First-principles data

HSE06@PBE gives inverse spinel Cd$_2$SnO$_4$ in #74 a calculated band gap of 1.78 eV.
DFT (PBEsol) predicts that Bi1 Te4 V1 in #12 has a calculated band gap of 0.00 eV.
HSE06 hybrid DFT predicts that O4 Si1 Ti1 in #65 ((001) plane strained biaxially by +1%) has a calculated band gap of 2.67 eV.
PBE0@PBE predicts that As2 Ba1 O8 Pb2 in #1 has a calculated band gap of 5.41 eV.
HSE06@PBE gives Ge1 Mg2 O6 Si1 in #9 ((010) plane strained biaxially by -2.4%) a calculated band gap of 5.34 eV.
vdW-DF-cx predicts that TiGeO4 in Cmmm (on the lattice of SnGeO4) has a calculated band gap of 0.62 eV.
DFT (PBEsol) predicts that Mg4 Na1 Sc1 in #216 (under uniaxial strain of -2.4% in the [111] direction) has a calculated band gap of 0.00 eV.
DFT (PBE) gives Hf2 S8 Ti1 Zr1 in #10 (under uniaxial strain of +4.5% in the [010] direction) a calculated band gap of 0.37 eV.
PBE+D3 predicts that Al1 B3 N4 in #44 has a calculated band gap of 2.35 eV.
GW (G0W0 from PBE) predicts that antifluorite Li2Te in Fm-3m has a calculated band gap of 3.78 eV.
HSE06@PBE gives CdZnSnO4 in Imma (-4.5% uniaxial strain along [100], other dimensions held) a calculated band gap of 2.22 eV.
PW91 gives wurtzite GaN (under uniaxial strain of +1% in the [11$\bar{2}$0] direction) a calculated band gap of 1.66 eV. Experiment gives unstrained GaN (hexagonal, P63mc) a band gap of 3.44 eV (298 K).
DFT (PBEsol) predicts that Fe1 S5 Th2 in #15 (spin-paired calculation) has a calculated band gap of 0.25 eV.
LAK predicts that Pb1 Pd3 S4 in #47 has a calculated band gap of 0.00 eV.
HSE06 hybrid DFT predicts that Mg1 Pb1 Se1 Te1 in #156 (under 4.5 GPa pressure) has a calculated band gap of 1.10 eV.
SCAN gives HfNb2 in Fd-3m a calculated band gap of 0.00 eV.
rev-vdW-DF2 predicts that Mg1 Pb1 Se2 in #156 has a calculated band gap of 0.78 eV.
DFT (PBEsol) gives C4 Si3 Zr1 in #156 a calculated band gap of 0.50 eV.
WC predicts that Co1 S1 Sb1 in #198 has a calculated band gap of 0.54 eV. In experiments on Co1 S1 Sb1 (pararammelsbergite type, Pbca), the band gap is 0.5 eV (thermal gap, from data above 600 K, resistivity vs temperature).
HSE06@PBE gives WSeS in P-6m2 (+1.2% biaxial strain in the (0001) plane) a calculated band gap of 0.97 eV. In the lab, WSeS (P3m1) shows an optical gap of 1.89 eV (film, 1 layer, 4 K, reflectance contrast and photoluminescence).
DFT (PBEsol) predicts that θ-Al$_2$O$_3$ has a calculated band gap of 4.74 eV. Measurements on it find a band gap of 7.4 eV (θ).
HSE06 hybrid DFT gives a 2D slab of In2 Se1 Te1 a calculated band gap of 2.31 eV.
DFT (PBE) predicts that C1 Hf1 N1 Zr1 in #160 has a calculated band gap of 0.00 eV.
GW (G0W0 from LDA) predicts that Mo1 Se4 W1 in #187 has a calculated band gap of 1.25 eV. In experiments on Mo0.5W0.5Se2 (monolayer, P63/mmc), the optical gap is 1.65 eV (monolayer, 12 K, photoluminescence).
PBEsol0 predicts that Al1 B1 Ga1 N3 in #156 has a calculated band gap of 5.28 eV.
B3LYP gives Li3VO4 in Pnma (-3% uniaxial strain along [001]) a calculated band gap of 5.78 eV. In the lab, unstrained Li3VO4 (Pmn21) shows an optical gap of 3.87 eV (single crystal, UV-visible transmission edge).
optB88-vdW gives Al8 Cu3 Rh1 in #5 ((001) plane strained biaxially by -1.2%) a calculated band gap of 0.00 eV.
GW (G0W0 from PBE) gives orthorhombic NaOH (initialized in the P21/m phase) a calculated band gap of 5.62 eV.
HSE06@PBE gives Mg5 O6 Zn1 in #12 (under uniaxial strain of -1.2% in the [100] direction) a calculated band gap of 5.53 eV.
HSE06@PBE gives Al1 As3 Ga2 in #8 a calculated band gap of 1.52 eV.
RPBE gives I6 Li1 Na1 O16 in #81 a calculated band gap of 2.94 eV.
DFT (PBE) predicts that C1 Ge3 Si4 in #215 (+3% biaxial (001) strain at constant perpendicular cell length) has a calculated band gap of 0.00 eV.